DFT results

Calculations on hcp In (P63/mmc) with PBEsol yield a V/N of 25.8 Å3/atom. As measured, In (I4/mmm) has a volume of 25.49 Å³/atom (diffraction). Calculations on MgZn2S3 (P3m1) (at 0.5 GPa) with PBEsol yield a V/N of 20.1 Å3/atom. Calculations on Ag2Ga2S3Te (C2) (under biaxial strain of -3% in the (001) plane) with PBEsol yield a V/N of 22.3 Å3/atom. Calculations on RbC (Immm) with PBEsol yield a V/N of 29.4 Å3/atom. Calculations on Mo3Cu (Immm) with r²SCAN yield a V/N of 14.8 Å3/atom. With HSE06, we obtain for SrYNO (P4/mmm) a V/N of 15.8 Å3/atom. Calculations on NiPd3In4 (Im-3m) with PET-OMAD-S (machine-learned potential) yield a V/N of 16.7 Å3/atom. Calculations on Ba6MgZnS8 (R32) with HSE06 yield a V/N of 29.5 Å3/atom. Calculations on Nb4Se3S (P-6m2) with HSE06 yield a V/N of 17.0 Å3/atom. Calculations on NbAu (Cmme) with PBEsol yield a V/N of 17.2 Å3/atom. Calculations on MnAg2AuS4 (I-42m) (under biaxial strain of +1% in the (001) plane) with r²SCAN yield a V/N of 21.6 Å3/atom. With optB86b-vdW, we obtain for PtZnSi (P4/nmm) a V/N of 16.7 Å3/atom. With PET-OMat-S (machine-learned potential), we obtain for HfNbRuN3 (P312) a V/N of 11.0 Å3/atom. With optPBE-vdW, we obtain for Y2Ga (I4/mmm) a V/N of 26.5 Å3/atom. With HSE06, we obtain for Ta2Ti2CN (P-3m1) a V/N of 13.0 Å3/atom. With PET-OMat-S (machine-learned potential), we obtain for MgHfZrAg (P4mm) a V/N of 21.2 Å3/atom. With LDA, we obtain for Sr2SiF8 (C2/m) (uniaxial strain ∥ [001]: +3%) a V/N of 13.6 Å3/atom. Calculations on Ti4Ta4SiGe3 (Amm2) (-1.2% biaxial strain in the (100) plane) with r²SCAN yield a V/N of 16.6 Å3/atom. With r2SCAN+rVV10, we obtain for ScRuCo2C (P4/mmm) a V/N of 11.7 Å3/atom. Calculations on Pb5Se3Te2 (Immm) (at 2 GPa) with MACE-MPA-0 (machine-learned potential) yield a V/N of 31.0 Å3/atom. With optB88-vdW, we obtain for MgRuPdIn (F-43m) (under biaxial strain of -2.4% in the (111) plane) a V/N of 16.1 Å3/atom. Calculations on HfTaNbC2 (C2) with HSE06 yield a V/N of 13.7 Å3/atom. With PBEsol, we obtain for Au2Al (P21/m) a V/N of 16.8 Å3/atom. Calculations on Ba2ScO3Cl (P4/nmm) with r2SCAN+D3(BJ) yield a V/N of 18.5 Å3/atom. With r²SCAN, we obtain for W3Mo5 (C2) a V/N of 15.7 Å3/atom. With HSE06, we obtain for Cu2HgGeS2Te2 (C2) (-2% biaxial strain in the (010) plane) a V/N of 23.8 Å3/atom. Calculations on GaAl2N3 (P63mc) (+1% biaxial strain in the (0001) plane) with SCAN+rVV10 yield a V/N of 10.8 Å3/atom. With HSE06, we obtain for Y2Se3 (C2/m) (+1.5% biaxial strain in the (001) plane) a V/N of 29.4 Å3/atom. Calculations on YTiGe (P4/nmm) with r2SCAN+SOC yield a V/N of 21.0 Å3/atom. In experiments on it, the volume is 20.85 Å³/atom (diffraction). Calculations on NaAg2ScCl6 (R-3) (uniaxial strain ∥ [1-100]: -2%) with PET-OMat-S+D3(BJ) (machine-learned potential) yield a V/N of 23.3 Å3/atom. Calculations on Ti2AlSn (I-4m2) with r²SCAN yield a V/N of 17.7 Å3/atom. With HSE06, we obtain for MgHg3S3Te (Pmn21) a V/N of 27.3 Å3/atom.